Computed values

HSE run on ZrGeO4 (space group I41/amd) finished: a = 6.701 angstrom, c = 6.257 angstrom [measured: a = 6.694, c = 6.265 Å (powder, X-ray diffraction)]